Calculated properties

| Formula | Space group | Case | Theory | Remark | Highest zone-center phonon [cm⁻¹] | lab value |
|---|---|---|---|---|---|---|
| BaPbHf2O6 (barium lead hafnium oxide) | Pmm2 | - | SevenNet-l3i5 (machine-learned potential) | without LO-TO splitting | 751 | - |
| rock-salt TiN | Fm-3m | (001) in-plane biaxial strain of -3% | DFT-LDA | without LO-TO splitting | 655 | - |
| WNi | P4/mmm | -1.6% biaxial strain in the (001) plane | DFT-LDA | without LO-TO splitting | 247 | - |
| SnGe2O6 | C2/c | (001) in-plane biaxial strain of +0.5% | DFT (PBEsol) | without LO-TO splitting | 942 | - |
| intermetallic Ti2PtAl5 | P2 | - | PET-OMat-S (machine-learned potential) | without LO-TO splitting | 354 | - |
| cubic WO3 | - | (001) in-plane biaxial strain of -0.5% | AM05 | without LO-TO splitting | 594 | - |
| AgBP2S6 | - | 2D form, in-plane strain: -0.75%, biaxial | DFT (PBE) | without LO-TO splitting | 671 | - |
| zinc-blende ZnSe | - | (001) in-plane biaxial strain of -1.5% | MACE-MPA-0 (machine-learned potential) | without LO-TO splitting | 198 | unstrained ZnSe (zincblende, F-43m): highest zone-centre phonon = 207 cm⁻¹ (Raman scattering) |
| ScBiAl2O6 | R3 | - | MACE-MPA-0 (machine-learned potential) | without LO-TO splitting | 662 | - |
| cubic perovskite CsCdF3 | Pm-3m | - | DFT (PBEsol) | without LO-TO splitting | 381 | - |
| TaWMoNi | F-43m | - | MACE-MPA-0 (machine-learned potential) | without LO-TO splitting | 187 | - |
| PtS2 (platinum sulfide) | - | 2D form, in-plane strain: +4.8%, biaxial | rSCAN | without LO-TO splitting | 319 | - |
| HfWSi4 | P2/c | - | MACE-MPA-0 (machine-learned potential) | without LO-TO splitting | 357 | - |
| ordered Ga0.5Al0.5P | R3m | (0001) in-plane biaxial strain of +2.4% | DFT (PBEsol) | without LO-TO splitting | 420 | - |
| Cs2AgBiSb2 (cesium silver bismuth antimonide) | P-4m2 | - | RPBE | without LO-TO splitting | 112 | - |
| theta-TaN | - | - | MACE-MPA-0 (machine-learned potential) | without LO-TO splitting | 447 | - |
| wurtzite CdS | P63mc | - | DFT (PBE) | without LO-TO splitting | 281 | CdS (F-43m): highest zone-centre phonon = 246 cm⁻¹ (film, 4.1 nm, 100 K, in situ resonant Raman) |
| BaCO3 | R3m | - | MACE-MPA-0 (machine-learned potential) | without LO-TO splitting | 1378 | BaCO3 (Pnma): highest zone-centre phonon = 1520 cm⁻¹ (unpolarised Raman) |
| ordered ZnSe0.5Te0.5 | R3m | [0001] axis strained uniaxially by -2% | DFT (PBEsol) | without LO-TO splitting | 220 | - |
| xenotime YPO4 | - | - | DFT (PBE) | without LO-TO splitting | 1007 | highest zone-centre phonon = 1058 cm⁻¹ (Raman) |
| InCuO | P2/c | - | MACE-MPA-0 (machine-learned potential) | doubtful: it relaxed to a cell whose proportions differ from the given one's by over 8%; without LO-TO splitting | 604 | - |
| CsNa2CuS2 (cesium sodium copper sulfide) | P4mm | - | PET-MAD-S 1.6+D3(BJ) (machine-learned potential) | without LO-TO splitting | 377 | - |
| TaNb2TiN4 (tantalum niobium titanium nitride) | R3m | - | PET-MAD-S 1.6 (machine-learned potential) | without LO-TO splitting | 577 | - |
| ScGaAl2N4 | Pm | +3% biaxial strain in the (010) plane | DFT (PBEsol) | without LO-TO splitting | 686 | - |
| ordered Mg1.5Zn1.5P2 | P-43m | - | PET-OMat-S (machine-learned potential) | without LO-TO splitting | 304 | - |
| TiSi (titanium silicide) | Cmmm | [001] axis strained uniaxially by +0.5% | PET-OMat-S (machine-learned potential) | without LO-TO splitting | 365 | - |
| zinc-blende ZnS | F-43m | -1.2% biaxial strain in the (001) plane | DFT (PBE) | without LO-TO splitting | 271 | unstrained ZnS (F-43m): highest zone-centre phonon = 278 cm⁻¹ (at 16 K, by Raman scattering) |
| In2AsSb | P3m1 | - | DFT (PBE) | without LO-TO splitting | 195 | - |
| HfSiC2 | P3m1 | - | DFT (PBEsol) | without LO-TO splitting | 855 | - |
| Al4P2BiSb | Pmm2 | [010] axis strained uniaxially by +2.4% | MACE-MPA-0 (machine-learned potential) | without LO-TO splitting | 356 | - |
| CuIO3 | P63 | - | MACE-MPA-0 (machine-learned potential) | doubtful: it relaxed to a cell whose proportions differ from the given one's by over 8%; without LO-TO splitting | 637 | - |
| ZrPdS4 (zirconium palladium sulfide) | P2/m | - | vdW-DF | without LO-TO splitting | 318 | - |